Simulation summary

[HSE06 hybrid DFT] MgHg2Zn3S6 [P3m1]: electron effective mass = 0.17 m_e
[SCAN] D022 TaAl3, -1% (001) biaxial strain: volume = 15 Å³/atom [observed: unstrained TaAl3 (I4/mmm): volume = 15.75 Å³/atom (293 K, diffraction)]